At the PBEsol level, ordered ZnSe0.8Te0.2 (I-4m2, No. 119) (under +1.5% shear between [110] and [001]) shows a hole mass (harmonic mean over directions) of 0.217 m_e, an energy relative to the unstrained cell of 0.620 meV/atom and a shear stress of 0.558 GPa.
According to PBEsol, SrGaGeH (P3m1) has a bulk modulus of 53 GPa.
At the PBE+D3(BJ) level, ScSe2TaTe2 (P3m1, No. 156) shows a lattice constant a of 3.558 Å, a lattice constant c of 13.55 Å, a density of 7.143 g/cm³, a mean distance to the nearest neighbour of 2.699 Å, a shortest distance from Sc to its first shell of neighbours of 2.570 Å and a longest distance from Sc to its first shell of neighbours of 2.570 Å.
In experiments on HgI (I4/mmm), the band gap is 2.37 eV (at 300 K, by optical absorption, on a single crystal). According to r²SCAN+D3(BJ), moschelite (HgI) has a computed band gap of 1.74 eV.
According to HSE03, CdMg3O6Zn2 (P3m1, No. 156) has a computed smallest direct gap of 2.059 eV.
According to PBEsol, a 2D sheet of Bi3Cl3Pt4Tl2 has a computed smallest direct gap of 1.342 eV.
When MoO2 (P21/c) is measured, the density is 6470 kg/m³ (298 K). At the PBEsol level, MoO2 (Fm-3m, No. 225) (remark: doubtful) shows a density of 7.223 g/cm³ and a mean distance to the nearest neighbour of 2.122 Å.
According to PET-OMAD-S (machine-learned potential), Al2PAs (Pm) has an energy relative to the Cm order of 2.248 meV/atom.
Experimentally, CdSe (P63mc) has a density of 5.67 g/cm³ (hexagonal) and a = 4.299, c = 7.01 Å (hexagonal). At the PBEsol level, cadmoselite (CdSe) shows a density of 5.671 g/cm³, a mean distance to the nearest neighbour of 2.629 Å, a lattice constant a of 4.296 Å, a lattice constant c of 7.012 Å and a mean distance from the Se site to its 4 nearest neighbours of 2.630 Å.
At the PBE level, rock-salt PSc shows a density of states within about 0.2 eV of the Fermi level of 0.127 states/eV per atom, a shear modulus (Hill average) of 63.46 GPa, a Young's modulus (Hill average) of 156.5 GPa, an elastic constant C11 of 219.1 GPa, an elastic constant C12 of 36.92 GPa and an elastic constant C44 of 49.65 GPa.
According to PBE, AgBSi (P63/mmc) has a volume of 14.5 Å³/atom.
At the r2SCAN level, ordered CdS0.25Se0.75 (P3m1, No. 156) (remark: without LO-TO splitting) shows a highest zone-center phonon of 273 cm-1.
According to SevenNet-l3i5 (machine-learned potential), Cu3In2O6Sc (C2/m, No. 12) (+1% [010] uniaxial strain) has a volume of 13.9 Å³/atom.
According to HSE06, Al2LaO6Y (R32, No. 155) (+2.4% [0001] uniaxial strain) has a computed smallest direct gap of 6.332 eV.
According to PET-MAD-S 1.6 (machine-learned potential), CIn2N (P4/mmm, No. 123) (remark: without LO-TO splitting) has a highest zone-center phonon of 477 cm-1.
In the lab, MgSe (zinc blende, F-43m) shows a band gap of 4.05 eV (300 K). At the HSEsol level, rock-salt MgSe (Fm-3m, No. 225) shows a computed band gap of 2.64 eV.